Simulation summary

Within PET-OMat-S (machine-learned potential), InAu2Bi (No. 59) is found to have a volume of 25 Å3/atom.
Within MACE-MPA-0 (machine-learned potential), Ca5CrSe6 (No. 12) is found to have a ΔH_f of -1.7 eV/atom.
C20H18N4 (No. 2) was studied in GW (G0W0@r²SCAN), where its calculated E_gap equals 3.7 eV.
Within DFT (PBEsol), ordered TiSi0.6Ge0.4 (No. 8) (lattice fixed to that of Sn5Si3Ge2) is found to have a density of states within about 0.2 eV of the Fermi energy of 1.161 states/eV per atom.
Within SevenNet-l3i5 (machine-learned potential), beta-MgMoO4 (C2/m) (+1.5% uniaxial strain along [100]) is found to have a ΔE vs. the undeformed cell of 0.914 meV atom⁻¹ and a uniaxial stress (+ tensile, − compressive) of 1.403 GPa.
NaCl-type AlP was studied in DFT (r2SCAN), where its theoretical density equals 3.004 g/cm3, its nearest-neighbor distance averaged over all atoms equals 2.521 Å, its lattice parameter a equals 5.042 Å and its ⟨d_NN⟩ (Al site, 6-fold coordination) equals 2.521 Å. As measured, AlP (F-43m) has a density of 2.42 g/cm³.
Al3B3N4As2 (No. 156) was studied in hybrid DFT (HSE06), where its calculated E_gap equals 0.0 eV.
IrPt5 (No. 12) (at 4 GPa) was studied in HSE12, where its calculated E_gap equals 0.0 eV.
Within rVV10, C4H8N2OS (No. 14) is found to have a volume of 10 Å3/atom. In the lab, it shows a volume of 10.29 Å³/atom (298 K, diffraction).
Within DFT (PBEsol), SbInO3 (No. 62) is found to have a hole conductivity effective mass (directional harmonic mean) of 1.703 mₑ and a median ħω of optical transitions of 5.721 eV.
Within DFT (r2SCAN), InAl3BN5 (No. 8) is found to have an electron effective mass of 0.35 mₑ.
Within DFT (r2SCAN), IrGe (No. 12) (remark: without LO-TO splitting) is found to have an ω_max(Γ) of 294 cm-1.
Within r²SCAN+rVV10, quadruple perovskite YCr4Cu3O12 (remark: doubtful) is found to have a volume of 9 Å3/atom.
Within PET-OMat-S (machine-learned potential), Zr4V5 (No. 139) is found to have a C44 of 11.60 GPa, a Poisson's ratio ν_H in the Hill approximation of 0.434, a longitudinal sound speed in the polycrystalline material of 4.400 km/s, a speed of sound (shear waves, polycrystal) of 1.499 km/s and a Debye temperature Θ_D from the average sound velocity of 194.8 K.
Within DFT (r2SCAN), HfCoSi (Pnma) (-1.2% biaxial strain in the (001) plane) is found to have a longest center-to-vertex distance in the Hf coordination polyhedron of 3.330 Å and a strain along the (001) plane normal of 1.080 %.
RbCoO6Cl (No. 149) was studied in DFT (PBEsol), where its largest single-site spin moment (m_max) equals 0.597 Bohr magnetons.
Within DFT (r2SCAN), HfZr3S6Se2 (No. 166) is found to have an electron effective mass of 0.31 mₑ.
NaScO2 (No. 166) (lattice fixed to that of NaYbO2) was studied in DFT (PBEsol) (remark: doubtful: two programs disagree under PBEsol), where its calculated E_gap equals 3.9 eV.
Cu4Co8Sn3Si (R-3m) (at 4 GPa) was studied in vdW-DF2, where its calculated E_gap equals 0.0 eV.
Within MACE-MPA-0 (machine-learned potential), TaW3Ni2 (No. 65) (remark: without LO-TO splitting) is found to have an ω_max(Γ) of 187 cm-1.
Fe2NiSn (No. 123) was studied in MACE-MPA-0 (machine-learned potential), where its C44 equals 85.14 GPa and its Poisson's ratio ν_H in the Hill approximation equals 0.364.
Within DFT (PBEsol), Hg3Zn2S5 (Cm) (remark: doubtful: the gap is so narrow that the bands may be inverted) is found to have an electron effective mass of 0.04 mₑ.
Within DFT (PBEsol), GaB3N3As (No. 156) is found to have a C33 of 588.5 GPa, a C44 of 123.8 GPa, a Poisson's ratio ν_H in the Hill approximation of 0.276, an empirically estimated Vickers hardness of 17.16 GPa, a longitudinal sound speed in the polycrystalline material of 8.579 km/s and a speed of sound (shear waves, polycrystal) of 4.770 km/s.
HfRhGa (No. 62) was studied in DFT (PBEsol), where its Debye temperature Θ_D from the average sound velocity equals 273.8 K.